Within r2SCAN, LaPt3 (Pm-3m) is found to have a theoretical E_gap of 0.0 eV.

Within HSE06, Pb₂P₂Se₆ (lead hexaselenohypodiphosphate) (R-3) is found to have a theoretical E_gap of 1.9 eV. In experiments on Pb2P2Se6 (monoclinic, P21/c), the band gap is 1.88 eV (indirect).

Within r2SCAN, gamma-MnS (P63mc) is found to have a theoretical E_gap of 2.5 eV.

FeLi₂KF₆ (R3) was studied in r²SCAN+U, where its theoretical E_gap equals 4.0 eV.

Na₃POS₃ (sodium trithiophosphate) (Cmc2₁) was studied in HSE06, where its theoretical E_gap equals 4.1 eV.

Within HSE06, Sr₂SF₂ (P-3m1) is found to have a theoretical E_gap of 4.7 eV.

Within HSE06, celestine (SrSO4) (Pnma) is found to have a theoretical E_gap of 8.2 eV.

Within r2SCAN, Th2TiOsIr2Al8 (Cmcm) is found to have a theoretical E_gap of 0.0 eV.

BiCdNa (Pnma) was studied in HSE06, where its theoretical E_gap equals 0.0 eV.

NaInC₂O₆ (R-3) was studied in DD-r²SCANH with spin-orbit coupling, where its theoretical E_gap equals 7.9 eV.

Within HSE06, beta-lutetium borate is found to have a theoretical E_gap of 6.9 eV.

Sr₂GaTaO₆ (strontium gallium tantalate) (I4/m) was studied in PBEsol, where its theoretical E_gap equals 4.2 eV.

PbCN₂ (lead cyanamide) (C2/m) was studied in r²SCAN+rVV10, where its theoretical E_gap equals 1.6 eV.

Within HSE06, Sr₂GeS₄ (P2₁/m) is found to have a theoretical E_gap of 3.4 eV.

Within LDA, Be₄CuV (P3m1) is found to have a theoretical E_gap of 0.0 eV.

Al₂SrP₂ (P6₃/mmc) was studied in HSE06, where its theoretical E_gap equals 0.7 eV.

Within HSE06, Na2CO3 (C2/m) is found to have a theoretical E_gap of 5.8 eV.

Within r²SCAN+rVV10, Cu₂Y₄O₉ (I-42m) (no spin) is found to have a theoretical E_gap of 1.4 eV.

InPbSeBr (R3m) was studied in r²SCAN+rVV10, where its theoretical E_gap equals 0.3 eV.

α-magnesium dichloride was studied in HSE06, where its theoretical E_gap equals 7.0 eV. When MgCl2 (R-3m) is measured, the band gap is 7.5 eV (estimated from Cl K X-ray emission and absorption spectra).

CoRbCsH₅ (Amm2) was studied in r2SCAN, where its theoretical E_gap equals 1.5 eV.

Within r2SCAN, Ca5Ga2N4 (Cmce) is found to have a theoretical E_gap of 0.0 eV.

Within HSE06, Rb2Zn2AsP (P-6m2) is found to have a theoretical E_gap of 1.1 eV.

Within r2SCAN, ZrTiO4 (Pc) is found to have a theoretical E_gap of 3.4 eV. Experimentally, ZrTiO4 (alloy, Pbcn) has a band gap of 3.65 eV (diffuse reflectance at room temperature).

Within HSE06 with spin-orbit coupling, Cu₃KS₂ (C2/m) is found to have a theoretical E_gap of 1.5 eV. Measurements on Cu3KS2 (C2/m) find a band gap of 1.46 eV (powder, UV-vis absorption).

Within DD-r²SCANH with spin-orbit coupling, UO₃ (uranium(VI) oxide) (Pm-3m) is found to have a theoretical E_gap of 2.6 eV. When it is measured, the band gap is 2.17 eV (experimental value quoted from Idriss).

rock salt lanthanum arsenide (Fm-3m) was studied in HSE06 with spin-orbit coupling, where its theoretical E_gap equals 0.0 eV.

Within r²SCAN+rVV10, Bi₂BaKO₆ (I-42m) is found to have a theoretical E_gap of 0.0 eV.

K₂HfF₆ (potassium fluorohafnate) (Fm-3m) was studied in HSE06, where its theoretical E_gap equals 9.0 eV.

Within r²SCAN+rVV10, Cu₄KS₃ (Cmcm) is found to have a theoretical E_gap of 0.0 eV. Experiment gives Cu4KS3 (P4/mmm) a band gap of 0 eV (metallic, no gap).

GaCu₂Mg (Fm-3m) was studied in PBE, where its theoretical E_gap equals 0.0 eV.

Within HSE06, Tl₂SiS₃ (P-1) is found to have a theoretical E_gap of 2.8 eV. Experiment gives it a band gap of 2.6 eV.